Calculated properties

Compound, Symmetry, Case, Functional, Remark, Result, experiment
Na2LiAlH6, Fm-3m, +1% uniaxial strain along [110], DFT (PBEsol), -, cell volume per atom 9.7 Å³/atom, -
Ag-Cu-Ni-Sn compound AgCu3Ni2Sn2, No. 160, 5 GPa, DFT (PBE), -, volumetric strain -3.699 %, -
Sn4Ge9Si3, No. 156, -, MACE-MPA-0 (machine-learned potential), -, cell volume per atom 25.6 Å³/atom, -
copper selenide (CuSe), No. 194, relaxed from the NiAs structure type, PBEsol+D3(BJ), doubtful: it includes the strain energy of another functional's geometry, total-energy difference E − E_P63/mmc -53.86 meV/atom, -
niobium tungsten chromium nitride (NbWCrN3), No. 156, -, DFT (PBEsol), not the ground state; doubtful, N(E) within ~0.2 eV of EF 0.588 states/eV per atom, -
GaAlNP, Pmm2, "+2% biaxial strain in the (001) plane, other dimensions held", SevenNet-l3i5 (machine-learned potential), -, total energy per atom referenced to zero strain 7.261 meV/atom; average of the two in-plane principal stresses (tension taken as positive) 3.728 GPa, -
MnSiO4, No. 65, -, mBJ, not the ground state, conduction-band effective mass 0.91 m_0, -
magnesium telluride (MgTe), No. 186, 4.5 GPa, r2SCAN meta-GGA, -, computed lowest direct band-gap energy E_dir 3.546 eV, MgTe (F-43m) at ambient pressure: band gap = 3.6 eV
AuTlAsCl, No. 156, 3 GPa, rev-vdW-DF2, doubtful, mean Fermi speed 3.004 10⁵ m/s, -
vanadium molybdenum oxide (V2MoO8), -, sheet, DFT (PBE), -, harmonic average of the effective mass of holes over crystal directions 6.017 m_0, -
BaSiSO6, F-43m, -, DFT-LDA, without LO-TO splitting, highest phonon wavenumber at q = 0 (without LO–TO splitting) 669 cm⁻¹, -
W-Co-Ni compound W2CoNi, No. 123, -, rSCAN, not the ground state, magnetic moment 0.48 μB/atom, -
brownmillerite-type Sr2Fe2O5, No. 46, FM ordering, DFT (PBE), -, N(E) within ~0.4 eV of EF 0.349 states/eV per atom; spin polarization around the Fermi energy -38.46 %; maximum site-projected spin moment 3.864 μB, "Sr2Fe2O5 (Pnma): ordered moment = 4.5 μB (for Fe, 77 K)"
Ni-Ag-Al compound NiAgAl2, No. 160, -, DFT (PBE), -, c-axis resistivity–mean free path product 11.17 10⁻¹⁶ Ω m², -
Rh-Cu-Al compound RhCuAl2, No. 99, -1% (001) biaxial strain, PET-MAD-S 1.6 (machine-learned potential), -, cell volume per atom 13.4 Å³/atom, -
γ-GaSe, -, -3% (0001) biaxial strain, PBE+D3(BJ), -, computed lowest direct band-gap energy E_dir 1.520 eV, "unstrained GaSe (R3m): band gap = 2.01 eV (295 K, photoluminescence peak)"
hafnium tungsten aluminum carbide (HfWAlC), No. 187, -, DFT (PBEsol), -, heat of formation -0.42 eV per atom, -
Ge4SSe3, Pmm2, -, GW (G0W0@PBE), -, computed lowest direct band-gap energy E_dir 0.913 eV, -
cesium copper lanthanum chloride (Cs2CuLaCl6), No. 225, 2 GPa, HSE06 hybrid DFT, -, computed energy gap 4.07 eV, -
β-SiBr4, -, -, r2SCAN+rVV10, -, computed lowest direct band-gap energy E_dir 4.711 eV, -
Ti5C2N3, No. 166, -2% (0001) biaxial strain, DFT (PBEsol), -, N(E) within ~0.2 eV of EF 0.282 states/eV per atom; total energy per atom referenced to zero strain 15.54 meV/atom; average of the two in-plane principal stresses (tension taken as positive) -13.17 GPa, -
lead hafnium ruthenium oxide (Pb2HfRuO6), No. 225, uniaxial strain ε = +2.25% along [110], DFT (PBE), -, N(E) within ~0.2 eV of EF 0.294 states/eV per atom; spin polarization around the Fermi energy -96.98 %; maximum site-projected spin moment 1.479 μB; total energy per atom referenced to zero strain 3.999 meV/atom; axial stress under uniaxial loading (tensile positive) 4.254 GPa, -
cesium lithium oxide (CsLi3O2), No. 164, -, r2SCAN meta-GGA, -, computed energy gap 2.44 eV, -
HfGeSi4N8, No. 82, uniaxial strain ε = +1.5% along [001], DFT (PBEsol), -, total energy per atom referenced to zero strain 0.648 meV/atom; axial stress under uniaxial loading (tensile positive) 1.407 GPa, -
nitratine (NaNO3), -, 6 GPa, DFT (PBEsol), doubtful, harmonic average of the effective mass of holes over crystal directions 6.289 m_0, -
cadmium mercury beryllium selenide (CdHgBe3Se5), No. 44, uniaxial strain ε = +2.4% along [100], GLLB-SC, -, conduction-band effective mass 0.17 m_0, -
ScBiO2Te, No. 107, -3% (110) biaxial strain, GW (G0W0@PBE), -, computed lowest direct band-gap energy E_dir 2.362 eV, -
silver lead iron oxide (Ag2Pb2Fe3O6), No. 12, -, r2SCAN meta-GGA, -, magnetic moment 0.00 μB/atom, -
Cd2AsI, No. 187, -, DFT-LDA, -, cell volume per atom 25.8 Å³/atom, -
gallium indium zirconium nitride (GaInZr2N4), No. 65, same cell size and shape as ScInZr2N4, WC, -, N(E) within ~0.2 eV of EF 0.257 states/eV per atom, -
GeHf2O6, No. 21, "under biaxial strain of +1.5% in the (100) plane, other dimensions fixed", DFT (PBE), -, total energy per atom referenced to zero strain 4.795 meV/atom; average of the two in-plane principal stresses (tension taken as positive) 2.495 GPa, -
TiCuAl, I4mm, -, RPBE, -, cell volume per atom 15.0 Å³/atom, -